Computed values

| Crystal | Space group | System | expt. | Method | Remark | Result |
|---|---|---|---|---|---|---|
| GeSnC<sub>2</sub> | R3m | - | - | GGA-PBEsol | - | formation energy from the elements 0.71 eV/atom |
| InGaMgO<sub>4</sub> | R3m | +2.4% shear strain between [1-100] and [0001] | - | PET-MAD-S 1.6+D3(BJ) (machine-learned potential) | - | strain energy per atom 1.479 meV/atom; shear stress 1.751 GPa |
| AlBN2 | Pmm2 | at 1.5 GPa | - | PBE0 | - | calculated direct gap E<sub>g</sub>,dir 5.061 eV |
| L10 iron palladium | - | at 5 GPa | - | GGA-PBEsol | - | change in cell volume -2.359 % |
| Ga2B3P5 | Imm2 | +2.4% uniaxial strain along [001], other dimensions held | - | r²SCAN | - | direction-averaged hole mass m<sub>h</sub> (harmonic mean) 0.305 m0 |
| YPd<sub>3</sub>N<sub>2</sub>I<sub>2</sub> | Cc | - | - | vdW-DF-C09 | - | calculated E<sub>g</sub> 0.00 eV |
| fluorite cadmium(II) fluoride | Fm-3m | -1% biaxial strain in the (111) plane | unstrained CdF2 (Fm-3m): smallest direct gap = 8.4 eV | LDA | - | calculated direct gap E<sub>g</sub>,dir 3.144 eV |
| TiPtSi<sub>4</sub> | R-3m | - | - | GGA-PBEsol | - | mean density of states in a window of roughly ±0.2 eV centred on E<sub>F</sub> 0.354 states/eV per atom |
| Ga<sub>5</sub>As<sub>3</sub>Sb<sub>2</sub> | Cm | -1.2% biaxial strain in the (001) plane | - | MACE-MPA-0 (machine-learned potential) | - | strain energy per atom 2.018 meV/atom; mean in-plane stress σ<sub>∥</sub> (positive = tensile) -1.056 GPa |
| BaFe<sub>2</sub>HfO<sub>6</sub> | P4/mmm | - | - | HSEsol | - | largest single-site spin moment (m<sub>max</sub>) 3.900 μB |
| Al<sub>4</sub>AsSb<sub>3</sub> | R3m | +3% biaxial strain in the (0001) plane | - | GGA-PBEsol | - | volume per atom 28.8 Å³ per atom |
| SnMoS<sub>2</sub>Se<sub>2</sub> | P3m1 | -1.6% biaxial strain in the (0001) plane | - | PBE+D3(BJ) | doubtful: the k-mesh, or the interpolation on it, may be too coarse | strain energy per atom 3.970 meV/atom; mean in-plane stress σ<sub>∥</sub> (positive = tensile) -1.563 GPa |